Computed values

ordered InAs₀.₂₅P₀.₇₅ (#221), -1% uniaxial strain along [110]; PET-OMat-S (machine-learned potential); strain energy per atom: 0.492 meV atom⁻¹; uniaxial stress (tension positive): -0.730 GPa
β-V₂O₅, +1.2% uniaxial strain along [100]; r2SCAN+D3(BJ); a: 6.343 angstrom; b-axis lattice constant: 3.526 angstrom; c-axis length: 7.074 angstrom; mass per unit volume: 3.819 g/cc; mean distance to the closest neighbouring atom: 1.688 angstrom; shortest O–X distance (X in the first shell): 1.560 angstrom [measured: V2O5 (beta, monoclinic high-pressure polymorph, P21/m): a = 7.114 Å (powder, crystal structure data from earlier work, on the paper's own axes); unstrained V2O5 (Pmmn): density = 3.335 g/cm³]